- cubic CdCo<sub>3</sub>N (space group Pm-3m): DFT (PBEsol) cell volume per atom 10.9 Å3/atom [lab value: volume = 11.34 Å³/atom (diffraction)]
- tetragonal CoCuMg<sub>14</sub>O<sub>16</sub> (space group P4/mmm): PET-OMat-S (machine-learned potential) cell volume per atom 9.7 Å3/atom
- orthorhombic Cr<sub>2</sub>CaAs<sub>2</sub>O<sub>10</sub> (space group Fddd): PBE+U cell volume per atom 12.2 Å3/atom
- 4H-germanium: DFT (PBEsol) cell volume per atom 22.8 Å3/atom [lab value: Ge (Fd-3m): volume = 22.63 Å³/atom (298 K, diffraction)]
- Ba3PbF8 (space group Pm-3m): PBEsol+D3 cell volume per atom 18.3 Å3/atom
- Ag6InSn (space group Pmm2): DFT (LDA) cell volume per atom 18.0 Å3/atom
- tetragonal MoCrO<sub>6</sub> (space group P4mm): PET-OMat-S (machine-learned potential) cell volume per atom 14.6 Å3/atom
- rhombohedral WZrLi<sub>2</sub>O<sub>6</sub> (space group R3): PET-OMat-S (machine-learned potential) cell volume per atom 11.1 Å3/atom
- rock-salt lanthanum monoselenide: DFT (PBE) cell volume per atom 28.4 Å3/atom [lab value: volume = 27.60 Å³/atom (diffraction)]
- tetragonal hafnium oxide: DFT (PBEsol) cell volume per atom 10.9 Å3/atom [lab value: HfO2 (P21/c): volume = 11.53 Å³/atom (diffraction)]
- cubic SnCuAg<sub>2</sub> (space group Fm-3m): DFT (PBEsol) cell volume per atom 16.8 Å3/atom
- GaN (space group P-6m2): optB88-vdW cell volume per atom 13.8 Å3/atom [lab value: GaN (P63mc): volume = 11.52 Å³/atom (diffraction)]
- Ag2AlGaS4 (space group I-4): DFT (r2SCAN) cell volume per atom 21.3 Å3/atom
- rhombohedral Pd<sub>2</sub>TaScGe<sub>2</sub> (space group R3m): PET-OMat-S (machine-learned potential) cell volume per atom 18.8 Å3/atom
- wurtzite AlN (space group P63mc), -3% uniaxial strain along [11-20]: SevenNet-l3i5 (machine-learned potential) cell volume per atom 10.5 Å3/atom [lab value: unstrained AlN (P63mc): volume = 10.43 Å³/atom (diffraction)]
- 2H-tungsten diselenide, ε<sub>biax</sub> = +0.5% in the (0001) plane: DFT (LDA) cell volume per atom 19.7 Å3/atom [lab value: unstrained WSe2 (P63/mmc): volume = 20.15 Å³/atom (diffraction)]
- orthorhombic ZnMg<sub>2</sub>O<sub>3</sub> (space group Pmmm), under 4.5 GPa: MACE-MPA-0 (machine-learned potential) cell volume per atom 9.6 Å3/atom
- Pb5C3Ge2 (space group P3m1), at 4.5 GPa: DFT (r2SCAN) cell volume per atom 21.9 Å3/atom
- orthorhombic Nb<sub>4</sub>Ta<sub>2</sub>AsP<sub>5</sub> (space group Imm2), [001] axis strained uniaxially by +1%: DFT (r2SCAN) cell volume per atom 16.2 Å3/atom
- orthorhombic TiZrGe<sub>2</sub> (space group Pmma), ε<sub>biax</sub> = -2% in the (001) plane: DFT (PBEsol) cell volume per atom 16.9 Å3/atom
- rhombohedral Al<sub>2</sub>PAs (space group R-3m), ε<sub>biax</sub> = +1% in the (0001) plane: DFT (PBE) cell volume per atom 17.6 Å3/atom
- hexagonal hafnium silicate (space group P-6m2), ε<sub>biax</sub> = +2% in the (10-10) plane: r2SCAN+D3(BJ)-ATM cell volume per atom 23.2 Å3/atom [lab value: unstrained HfSiO4 (I41/amd): volume = 10.73 Å³/atom (diffraction)]
- alpha-iron: DFT (LDA) cell volume per atom 10.4 Å3/atom [lab value: volume = 11.70 Å³/atom (8 K, diffraction)]
- orthorhombic CoIrRuTa (space group Pmmm), [010] axis strained uniaxially by +1.2%: PET-OMat-S (machine-learned potential) cell volume per atom 14.1 Å3/atom